Formula & Space group & System & Theory & Magnetic moment [Bohr magnetons per atom] & observed \\
\hline
orthorhombic Ru7Co & Pmmm & - & DFT-r2SCAN & 0.26 & - \\
Y2Mn2O7 & Fd-3m & - & PBE+U & 0.55 & saturation moment per atom = 0.4818 μB (powder, 5 K, magnetization versus field) \\
RbScCuN2 & P-4m2 & +1.8% shear strain between [100] and [001] & DFT-PBE & 0.13 & - \\
tetragonal MnCoNi6 & P4/mmm & uniaxial ε_[001] = +3%, ε_⊥ = 0 & DFT-PBE & 1.14 & - \\